SrB2O4 [Pbcn]
functional: HSE
calculated smallest valence-to-conduction band separation at the same k-point: 6.94 eV

Cs4NbInP4 [I222]
functional: HSE
calculated smallest valence-to-conduction band separation at the same k-point: 1.64 eV
crystal density: 3.94 g/cm3
energy relative to competing phases: 11 meV/atom

BeGaBO4 [I-4]
functional: HSE
calculated smallest valence-to-conduction band separation at the same k-point: 6.22 eV

sodium holmium fluoride [C2/c, No. 15]
functional: r2SCAN0
remark: 4f levels left out
calculated smallest valence-to-conduction band separation at the same k-point: 10.78 eV

K3Nb3O6(BO3)2 [P31m]
functional: HSE
calculated smallest valence-to-conduction band separation at the same k-point: 3.97 eV
calculated band gap in the presence of spin-orbit coupling: 3.92 eV

Pa3Rh3Sb4 [R3m, No. 160]
functional: HSE
calculated smallest valence-to-conduction band separation at the same k-point: 0.72 eV
calculated band gap in the presence of spin-orbit coupling: 0.32 eV

BeO [Fm-3m]
functional: HSE
calculated smallest valence-to-conduction band separation at the same k-point: 10.83 eV
crystal density: 3.54 g/cm3
measured: BeO (P63mc): band gap 10.6 eV, density 3000 kg/m³ (300 K)

Cs2HfWB2O9 [C2221]
functional: HSE
calculated smallest valence-to-conduction band separation at the same k-point: 5.69 eV

GeSi8 [P2_1/m, No. 11]
functional: HSE
calculated smallest valence-to-conduction band separation at the same k-point: 1.29 eV
calculated band gap in the presence of spin-orbit coupling: 1.21 eV
crystal density: 2.63 g/cm3
energy relative to competing phases: 36 meV/atom

Y2W3O12 [P-1]
functional: r2SCAN0
calculated smallest valence-to-conduction band separation at the same k-point: 6.88 eV
crystal density: 5.51 g/cm3
energy relative to competing phases: 35 meV/atom
measured: Y2W3O12 (Pbcn): density 4.4 g/cm³

BeGeN2 [Pna2_1, No. 33]
functional: r2SCAN+rVV10
calculated smallest valence-to-conduction band separation at the same k-point: 4.13 eV
measured: BeGeN2 (Pmc21): band gap 4.9 eV (powder, diffuse reflectance)

Be2PH [Cmcm]
functional: HSEsol
calculated smallest valence-to-conduction band separation at the same k-point: 2.10 eV
crystal density: 1.74 g/cm3
energy relative to competing phases: 35 meV/atom